Calculated properties

rhombohedral K2Y3BO4N2 (R-3m, #166) by r²SCAN0 -> volume 15.2 Å³ per atom
monoclinic Co3O4 (C2/m, #12) by r²SCAN+U+rVV10 -> volume 10.3 Å³ per atom [lab value: Co3O4 (Fd-3m): volume 9.37 Å³/atom (diffraction)]
hexagonal Mo13N18 (P-62m, #189) by DFT (r2SCAN) -> volume 10.1 Å³ per atom
orthorhombic Ni6RuPt5 (Pmmm, #47) by DFT (r2SCAN) -> volume 13.0 Å³ per atom